Simulation summary

Q: What does DFT (PBEsol) give for monoclinic W3NbCN3 (space group Cm, No. 8) (biaxial ε∥ = +3%, (001) plane)?
A: The V/N is 11 Å³/atom.

Task: estimate the PET-OMat-S (machine-learned potential) result for La2ScYO6 (space group P4/mmm).
Answer: V/N 15 Å³/atom

Q: What does PBE+U give for orthorhombic MnAg2O3 (space group Cmc2_1, No. 36)?
A: The V/N is 15 Å³/atom.

Q: What does WC give for trigonal Zn5CdSe3Te3 (space group P3m1, No. 156)?
A: The V/N is 27 Å³/atom.

Task: estimate the DFT (LDA) result for Zn5S3Te2 (space group R3m) (-3% uniaxial strain along [11-20]).
Answer: V/N 22 Å³/atom

Q: What does PET-MAD-S 1.6+D3(BJ) (machine-learned potential) give for orthorhombic SnMgO2 (space group Imma, No. 74)?
A: The V/N is 16 Å³/atom.

Q: What does MACE-MPA-0 (machine-learned potential) give for orthorhombic SnCsBr3 (space group Pnma, No. 62)?
A: The V/N is 40 Å³/atom.

Q: What does SevenNet-l3i5 (machine-learned potential) give for ZrTa8AlC6 (space group P-6m2) (+0.8% biaxial strain in the (0001) plane)?
A: The V/N is 13 Å³/atom.

Task: estimate the PET-MAD-S 1.6 (machine-learned potential) result for Ga2AlN3 (space group Cm) (-1.5% uniaxial strain along [100]).
Answer: V/N 11 Å³/atom

Task: estimate the DFT (r2SCAN) result for monoclinic AlSc5N6 (space group C2/m, No. 12) (+2.25% uniaxial strain parallel to [100]).
Answer: V/N 11 Å³/atom

Task: estimate the DFT (PBE) result for orthorhombic In4Te3S (space group Cmmm, No. 65) (biaxial ε∥ = -0.8%, (001) plane).
Answer: V/N 32 Å³/atom

Q: What does DFT (LDA) give for B2 RuAl (space group Pm-3m) (+1% biaxial strain in the (111) plane)?
A: The V/N is 13 Å³/atom.
Experimentally, unstrained RuAl (Pm-3m) has a volume of 13.39 Å³/atom (diffraction).

Q: What does MACE-MPA-0 (machine-learned potential) give for tetragonal NiCoW8Si2 (space group P422, No. 89) (biaxial ε∥ = -1.5%, (001) plane)?
A: The V/N is 14 Å³/atom.

Q: What does GFN1-xTB (tight binding) give for trigonal Ge5Sn (space group P3m1, No. 156)?
A: The V/N is 26 Å³/atom.

Q: What does DFT (PBE) give for HgZnSe2 (space group R3m) (+2.4% biaxial strain in the (11-20) plane)?
A: The V/N is 28 Å³/atom.

Q: What does SCAN give for Ni?
A: The V/N is 10 Å³/atom.
In the lab, it shows a volume of 10.94 Å³/atom (293 K, diffraction).

Task: estimate the PET-MAD-S 1.6 (machine-learned potential) result for cubic Os2RbO6 (space group Fd-3m, No. 227).
Answer: V/N 14 Å³/atom
When it is measured, the volume is 14.37 Å³/atom (300 K, diffraction).

Q: What does DFT (LDA) give for trigonal Sn3Ge4C (space group P3m1, No. 156)?
A: The V/N is 23 Å³/atom.

Q: What does DFT (r2SCAN) give for cubic TiScSnLaO6 (space group F-43m, No. 216)?
A: The V/N is 13 Å³/atom.

Q: What does DFT (PBEsol) give for hexagonal MnTe (space group P6_3/mmc, No. 194) (P = 4 GPa)?
A: The V/N is 19 Å³/atom.
Experiment gives MnTe (P63/mmc) at ambient pressure a volume of 24.89 Å³/atom (diffraction).

Task: estimate the PET-OMat-S (machine-learned potential) result for rhombohedral FeGaO3 (space group R-3, No. 148) (-4.5% uniaxial strain parallel to [1-100]).
Answer: V/N 10 Å³/atom

Q: What does PET-MAD-S 1.6 (machine-learned potential) give for trigonal AlGa4InAs6 (space group P3m1, No. 156)?
A: The V/N is 24 Å³/atom.

Q: What does PET-OMat-S (machine-learned potential) give for CsCl-type CoAl?
A: The V/N is 12 Å³/atom.

Q: What does rev-vdW-DF2 give for monoclinic Pb5Se3Te2 (space group C2/m, No. 12) (biaxial ε∥ = -1.6%, (0001) plane)?
A: The V/N is 32 Å³/atom.

Q: What does vdW-DF-C09 give for tetragonal perovskite TiBaO3?
A: The V/N is 13 Å³/atom.
In the lab, it shows a volume of 12.85 Å³/atom (diffraction).

Q: What does DFT (PBE) give for monoclinic Ni2Co3Si10 (space group C2/m, No. 12)?
A: The V/N is 13 Å³/atom.

Q: What does PBE+D3(BJ) give for Hf2Se3Te (space group P-3m1) (P-3m1 order with 12% unlike pairs)?
A: The V/N is 25 Å³/atom.

Q: What does DFT (PBEsol) give for orthorhombic W2VTa3N6 (space group Pmm2, No. 25) (biaxial ε∥ = -1.5%, (001) plane)?
A: The V/N is 10 Å³/atom.

Q: What does vdW-DF give for rhombohedral Mg2SSe (space group R-3m, No. 166)?
A: The V/N is 20 Å³/atom.

Q: What does PBE+D3(BJ) give for orthorhombic AlB7P8 (space group Imm2, No. 44)?
A: The V/N is 16 Å³/atom.

Task: estimate the PET-MAD-S 1.6 (machine-learned potential) result for monoclinic Ni7PdGe4Si4 (space group Pm, No. 6) (+1.6% uniaxial strain parallel to [001]).
Answer: V/N 13 Å³/atom

Q: What does PET-OMAD-S (machine-learned potential) give for normal spinel Ga2MgO4 (biaxial ε∥ = -2%, (001) plane)?
A: The V/N is 10 Å³/atom.